Computed values

compound; space group; case; theory; atomic volume [Å³ per atom]; experiment
InBiGaAlSb4; Aem2; -1% biaxial strain in the (100) plane; r²SCAN; 34; -
MnBi2Se4; C2/m, #12; -1% (001) biaxial strain; GGA-PBEsol; 25; -
AgAsO3; C2/c; -; GGA-PBE; 16; AgAsO3 (Pca21): volume = 13.57 Å³/atom (diffraction)
NbSe2; R3m; at 8 GPa; optB88-vdW; 20; NbSe2 (R3m) at ambient pressure: volume = 21.62 Å³/atom (diffraction)
SnCdO2; Aem2; -; rev-vdW-DF2; 16; -
greenockite (CdS); -; -2.4% (11-20) biaxial strain; LDA; 23; unstrained CdS (P63mc): volume = 25.12 Å³/atom (diffraction)
MnS; R-3m, #166; -; GGA-PBEsol; 16; MnS (F-43m): volume = 21.95 Å³/atom (diffraction)
YPdGaO4; I4mm, #107; -; GGA-PBE; 14; -
CuIn2GeO6; P-6m2, #187; +1.5% (11-20) biaxial strain; LDA; 11; -
ZrTiN2; P-6m2, #187; +1.5% (0001) biaxial strain; LDA; 11; -
PtPdS4; P2_1/c, #14; -; rev-vdW-DF2; 20; -
PbF2; Fm-3m; -2.4% biaxial strain in the (001) plane; PET-OMAD-S (machine-learned potential); 17; unstrained PbF2 (Fm-3m): volume = 18.02 Å³/atom (diffraction)
Fe3TlTe3; P6_3/m, #176; -; SevenNet-l3i5 (machine-learned potential); 24; volume = 22.84 Å³/atom (diffraction)
rock salt MgO; -; -; revTPSS; 9; volume = 9.35 Å³/atom (300 K, diffraction)
CuGaCl4; Cmmm, #65; at 8 gigapascals; GGA-PBEsol; 18; CuGaCl4 (P-42c) at ambient pressure: volume = 24.90 Å³/atom (288 K, diffraction)
PtCu2Al3; Fmm2; -; EAM (force field); 15; -
pyrite-type PtBi2; -; -; r²SCAN; 26; volume = 25.09 Å³/atom (diffraction)
Sn2Si3Ge5; Cm, #8; +2.4% (100) biaxial strain; GFN1-xTB (tight binding); 26; -
Zr2SnSiO8; I-4m2, #119; -; rigid-ion Morse (force field); 12; -
SnSiO4; P2_1, #4; -0.5% (010) biaxial strain; PET-MAD-S 1.6 (machine-learned potential); 14; -
HfSn3O8; P-42m, #111; at 6 gigapascals; PET-OMAD-S (machine-learned potential); 11; -
rutile NbO2; P42/mnm; -; GGA-PBEsol; 12; NbO2 (I41/a): volume = 11.72 Å³/atom (diffraction)
Mn3Fe9O16; Pmm2, #25; -; PBE+U; 12; -
rock salt GaAs; -; -; GFN1-xTB (tight binding); 20; GaAs (F-43m): volume = 22.59 Å³/atom (diffraction)
Zr3O; P6322; +0.5% biaxial strain in the (10-10) plane; MACE-MPA-0 (machine-learned potential); 18; unstrained Zr3O (R-3c): volume = 17.83 Å³/atom (diffraction)
NaLaHfSnO6; I-4, #82; uniaxially strained by -0.8% along [110]; PET-OMAD-S (machine-learned potential); 13; -
trigonal Se; P3121; -; PET-MAD-S 1.6+D3(BJ) (machine-learned potential); 28; volume = 27.10 Å³/atom (diffraction)
PtCo2NiB4; Pm, #6; -1% (100) biaxial strain; PET-OMat-S (machine-learned potential); 9; -
LaAgTa2O7; I-4m2, #119; uniaxially strained by -1% along [110]; PET-MAD-S 1.6 (machine-learned potential); 15; -
Fe5Co4Pd; P4/mmm, #123; -; MACE-MPA-0 (machine-learned potential); 12; -
Ga4AlP4As; Imm2; -1.6% biaxial strain in the (001) plane; GFN1-xTB (tight binding); 22; -
BaLiTeF; P4/nmm, #129; -; PET-MAD-S 1.6 (machine-learned potential); 25; -